Computed values

Compound & Symmetry & Case & experiment & Functional & Atomic volume [Å^3/atom] \\
\hline
Ti3Pt3Ge2Si & P3m1 & (0001) biaxial strain, ε = +0.5% & - & GGA-PBE & 17.7 \\
Pb3HgMgTe5 & R3m & - & - & PET-OMat-S (machine-learned potential) & 32.4 \\
tin(IV) oxide & R32 & - & SnO2 (P42/mnm): volume 11.92 Å³/atom (diffraction) & PBEsol+D3(BJ) & 25.4 \\
MgHgSe2 & P3m1 & -1.5% uniaxial strain parallel to [1-100] & - & vdW-DF-cx & 28.6 \\
rock-salt yttrium(III) phosphide & - & - & volume 22.57 Å³/atom (diffraction) & GGA-PBEsol & 22.0 \\
magnesium titanium trioxide & P4mm & - & MgTiO3 (R-3): volume 10.25 Å³/atom (diffraction) & MACE-MPA-0 (machine-learned potential) & 13.1 \\
Ga3AlN2As2 & P3m1 & - & - & GGA-PBEsol & 16.4 \\
SnSi4Ge5 & I-4 & +1.6% uniaxial strain parallel to [001] & - & PET-OMat-S (machine-learned potential) & 23.4 \\
TaNb5 & P2/m & - & - & PET-MAD-S 1.6 (machine-learned potential) & 18.2 \\
cubic CsSnBr3 & Pm-3m & +1% uniaxial strain along [110] & - & GGA-PBE & 41.4 \\
NbZr2O6 & P-3m1 & (0001) biaxial strain, ε = +3.6% & - & PET-OMat-S (machine-learned potential) & 11.4 \\
HfWO5 & Pc & - & - & GGA-PBE & 14.2 \\
SnSi3O8 & C2 & - & - & SevenNet-0+D3(BJ) (machine-learned potential) & 14.6 \\
InAlN2 & P3m1 & -1.5% uniaxial strain parallel to [0001] & - & MACE-MPA-0 (machine-learned potential) & 13.2 \\
double perovskite strontium aluminum tantalate & Fm-3m & - & - & GGA-PBE & 12.1 \\
fcc indium metal & - & - & In (I4/mmm): volume 25.49 Å³/atom (diffraction) & MACE-MPA-0 (machine-learned potential) & 27.2 \\